Calculations on the scheelite-type AgO4I(001) surface (5.8 Å thin film) with PBEsol yield an EA of 6.78 eV.

Calculations on the (010) surface of InSe (space group Pnnm) (16.6 Å film) with PBE+D3(BJ) yield a work function Φ of 4.17 eV. In experiments on InSe (R3m), the work function is 4.5 eV ((001) face, XPS secondary-electron cutoff).

Calculations on rhombohedral F3 V1 (space group #167) with HSE06 yield a largest local magnetic moment (spin contribution) of 1.871 μB.

With r2SCAN, we obtain for rhombohedral Al4 As1 P2 Sb1 (space group #160) a lattice parameter along the a axis of 4.027 Å, a c of 39.60 Å, a ρ_calc of 3.284 g/cm³, a mean nearest-neighbour (NN) spacing of 2.423 Å and a separation of the closest pair of atoms of 2.371 Å.

With PBE, we obtain for orthorhombic Hf3 P2 S2 Se1 (space group #38) a mean interatomic distance between selenium and its 3 nearest neighbouring atoms of 2.604 Å.

With LDA, we obtain for a 2D slab of 1T-TiSe2 (1L nanosheet) a D(E) averaged from about 0.2 eV below to about 0.2 eV above E_F of 0.319 states/eV per atom.

With r2SCAN, we obtain for the orthorhombic Hf3 N4 Zr1(100) surface (space group #44) (4.7 Å thin film) a D(E) averaged from about 0.2 eV below to about 0.2 eV above E_F of 0.606 states/eV per atom.

Calculations on scheelite-type NaO4I (space group #88) with HSEsol yield a calculated lowest direct band-gap energy E_dir of 3.868 eV.

Calculations on a N substitutional on O (N_O) (site 2 of 9) in monoclinic La5 Lu1 O9 (space group #8) (N doping level: 5.56%) with HSE06@PBE yield a calculated widest band gap in the vicinity of the Fermi level of 2.774 eV, a calculated energy gap between occupied and unoccupied states of 1.859 eV, a net spin magnetic moment per cell of 1 μB and a largest local magnetic moment (spin contribution) of 0.251 μB.

With PBE, we obtain for Pb6S5Se (space group P2/m) (remark: doubtful) a direction-averaged hole mass m_h (harmonic mean) of 0.140 mₑ.

Calculations on a neutral Sn-on-Si antisite (Sn_Si) (next to 4 Si) in tetragonal Si3 Sn1 (space group #115) (32-atom cell, Si-rich growth conditions) with PBEsol yield a defect formation enthalpy ΔH_f of -0.28 eV.

With PBEsol, we obtain for the Na3As-type Na3Sb(0001) surface (14.2 Å thin film) an E_surf of 0.28 J m⁻².

With PET-OMAD-S (machine-learned potential), we obtain for the monoclinic Bi3 Sb1(010) surface (space group #8) (4.5 Å thin film) an E_surf of 0.28 J m⁻².

With PBE, we obtain for a C substitutional on P (C_P) (site 1 of 4) in rhombohedral Al5 As1 P4 (space group #160) (1 out of 12) a calculated widest band gap in the vicinity of the Fermi level of 1.184 eV and a calculated energy gap between occupied and unoccupied states of 0.000 eV.

Calculations on the monoclinic Al1 Ga3 N2 P2(010) surface (space group #8) (3.5 Å thin film) with LDA (remark: doubtful: it includes the strain energy of another functional's geometry) yield an E_surf of 0.80 J m⁻².

With PBEsol, we obtain for the monoclinic Mg4 O5 Zn1(100) surface (space group #12) (4.3 Å thin film) an EA of 3.83 eV.

Calculations on the trigonal Al3 As2 P1(11-20) surface (space group #156) (6.0 Å thin film) with optB88-vdW yield a calculated E_g of 0.43 eV.

With r2SCAN, we obtain for the (100) surface of Pt5PdSi3 (space group C2) (12.3 Å film) a calculated E_g of 0.00 eV.

With PW91, we obtain for orthorhombic Ga1 Nb2 Rh1 (space group #47) a calculated E_g of 0.00 eV.

With MACE-MPA-0 (machine-learned potential), we obtain for PtPdGe2 (space group Pmn21) a bulk modulus K of 129 GPa.

Calculations on a neutral In monovacancy (V_In) in tetragonal In1 N4 Sc2 Y1 (space group #119) (-0.75% biaxial strain in the (001) plane, 40-atom supercell) with LDA (remark: doubtful: the moment doesn't fit the electron count, so bands are partly filled on this k-mesh) yield a net spin magnetic moment per cell of 1.522 μB and a largest local magnetic moment (spin contribution) of 0.165 μB.

With r2SCAN, we obtain for a neutral C monovacancy (V_C) (next to 1 Nb and 5 Ta) in tetragonal C4 Nb1 Ta3 (space group #139) (32 atoms per supercell) a D(E) averaged from about 0.4 eV below to about 0.4 eV above E_F of 0.308 states/eV per atom.

With LDA, we obtain for Rb2BiAsO6 (space group Fm-3m) an average volume per atom of 13.6 A^3/atom.

Calculations on the trigonal As2 Cd2 Sr1(0001) surface (space group #164) (14.7 Å thin film) with HSEsol yield a calculated E_g of 0.97 eV.